DFT results

GeSiC2 (P-6m2, hexagonal)
functional: rev-vdW-DF2
average volume per atom: 15 Å³/atom

HfN (P63/mmc)
functional: PBE
average volume per atom: 12 Å³/atom
lab value: HfN (Fm-3m): volume 11.53 Å³/atom (diffraction)

Hg2ZnSTe2 (Imm2, orthorhombic)
functional: SevenNet-0 (machine-learned potential)
heat of formation: -0.3 eV/atom

Ca2Cu (Pnma, orthorhombic), [100] axis strained uniaxially by +2.4%
functional: PBEsol
d_max from Ca to its first coordination shell: 3.407 Å

Ge2SbGaTe5 (P3m1), P3m1 order with 30% unlike pairs
functional: LDA
calculated band gap Eg: 0.0 eV

MgZn4S5 (R3m), +3% biaxial strain in the (0001) plane, other dimensions held
functional: PBE+D3(BJ)
me*: 0.17 m_e

HfZr2Nb2N5 (R3m, rhombohedral), [0001] axis strained uniaxially by -1%
functional: r2SCAN
lattice parameter a: 3.198 Å
unit-cell edge length c: 38.56 Å
density: 8.999 g/cc
mean distance to the closest neighbouring atom: 2.235 Å
minimum first-shell distance around Zr: 2.246 Å
d_max from Zr to its first coordination shell: 2.309 Å

MgReSbBi (I4/mmm, tetragonal)
functional: PW91
heat of formation: 0.4 eV/atom